First-principles data

DFT-r2SCAN predicts that CrYLaO<sub>6</sub> (C2, No. 5) has a mean atomic volume of 13.3 Å³ per atom.
r²SCAN+rVV10 predicts that TaAgSb<sub>2</sub>Te<sub>6</sub> (P-1, No. 2) has a ρ of 7.37 g/cm³, a decomposition energy (negative if stable) of 48 meV/atom, a cohesive energy per atom of 3.37 eV/atom and a N(E<sub>F</sub>) of 0.31 per eV per atom.
DFT-r2SCAN predicts that AlLa (Pm-3m, No. 221) has a mean atomic volume of 27.7 Å³ per atom.
DFT-r2SCAN gives Cu<sub>2</sub>PbO<sub>4</sub> (I4<sub>1</sub>/a, No. 88) a largest atomic magnetic moment of 0.57 μB, a saturation magnetic polarisation J<sub>s</sub> of 0.00 T and an E(lowest non-FM order) − E(FM) of -9 meV per magnetic atom.
r²SCAN+rVV10 predicts that Zn<sub>6</sub>Te<sub>2</sub>Se<sub>4</sub>O<sub>8</sub> (P2<sub>1</sub>, No. 4) (no spin) has a ρ of 5.07 g/cm³ and a cohesive energy per atom of 3.54 eV/atom.
DFT-r2SCAN predicts that a (10-1)-oriented surface of RuGe<sub>2</sub> (C2/m, No. 12) has a surface energy σ of 1.11 J/m2.
DFT-r2SCAN gives Co<sub>2</sub>YLaC<sub>2</sub> (P-4m2, No. 115) a largest atomic magnetic moment of 1.29 μB, a saturation magnetic polarisation J<sub>s</sub> of 0.00 T, a Fermi-level spin polarization magnitude of 0.00 % and an E(lowest non-FM order) − E(FM) of -74.8 meV per magnetic atom.
DFT-PBEsol gives a (111)-oriented surface of Pd<sub>5</sub>CoTi<sub>2</sub> (Cmcm, No. 63) a surface energy σ of 2.18 J/m2.
r²SCAN+rVV10 gives Cr<sub>2</sub>Se<sub>2</sub>IBr (Pm, No. 6) a shear modulus of elasticity of 18 GPa and a Young's modulus E of 46 GPa.
DFT-r2SCAN gives a (113)-oriented surface of CuPtNi<sub>4</sub> (Amm2, No. 38) a surface energy σ of 1.86 J/m2.
r²SCAN+rVV10 gives CdCu<sub>3</sub>SbS<sub>5</sub> (P6<sub>3</sub>/mmc, No. 194) a mean atomic volume of 20.0 Å³ per atom.
rev-vdW-DF2 predicts that nitrogen dioxide (NO<sub>2</sub>) (C222<sub>1</sub>, No. 20) has a magnetic moment of 0.00 Bohr magnetons per atom.
the RPA on the volume (on r²SCAN's orbitals) gives AgCsI<sub>2</sub> (I4/mcm, No. 140) a RPA equilibrium volume of 38.61 Å³ per atom.
r²SCAN+rVV10 gives PtTi<sub>3</sub>P<sub>2</sub> (Pm, No. 6) a formation energy of -1.17 eV/atom.
DFT-HSE06 predicts that manganese dioxide (MnO<sub>2</sub>) (I4/m, No. 87) has a largest atomic magnetic moment of 2.58 μB, a saturation magnetic polarisation J<sub>s</sub> of 0.00 T and an E(lowest non-FM order) − E(FM) of -24 meV per magnetic atom. In the lab, MnO2 (rutile, P42/mnm) shows an ordered moment of 2.34 μB (for Mn, neutron scattering).
r²SCAN+U predicts that Tc<sub>3</sub>AlCu<sub>3</sub>LaO<sub>12</sub> (R-3, No. 148) has a largest atomic magnetic moment of 1.58 μB, a saturation magnetic polarisation J<sub>s</sub> of 0.00 T and an E(lowest non-FM order) − E(FM) of -156 meV per magnetic atom.